Calculated properties

## hexagonal FeInO3
r2SCAN+U results
V/N: 11.8 Å³ per atom
experiment: volume = 11.67 Å³/atom (296 K, diffraction)

## CaIrGa5 (P4/mmm)
r²SCAN results
V/N: 18.3 Å³ per atom

## Cs2NpO4(O2) (Immm)
r²SCAN results
V/N: 21.6 Å³ per atom

## C2H9NO6P2 (P-1)
r2SCAN+rVV10 results
V/N: 8.7 Å³ per atom
experiment: volume = 9.01 Å³/atom (296 K, diffraction)

## Ta2BSb (P63/mmc)
r²SCAN results
V/N: 16.3 Å³ per atom

## Eu2YbNbO6 (P21/c)
r²SCAN results
V/N: 13.7 Å³ per atom

## Rb3Pt2O4 (Cmcm)
r²SCAN results
V/N: 19.8 Å³ per atom

## KLiY2Te4 (Cmcm)
r2SCAN+rVV10 results
V/N: 31.8 Å³ per atom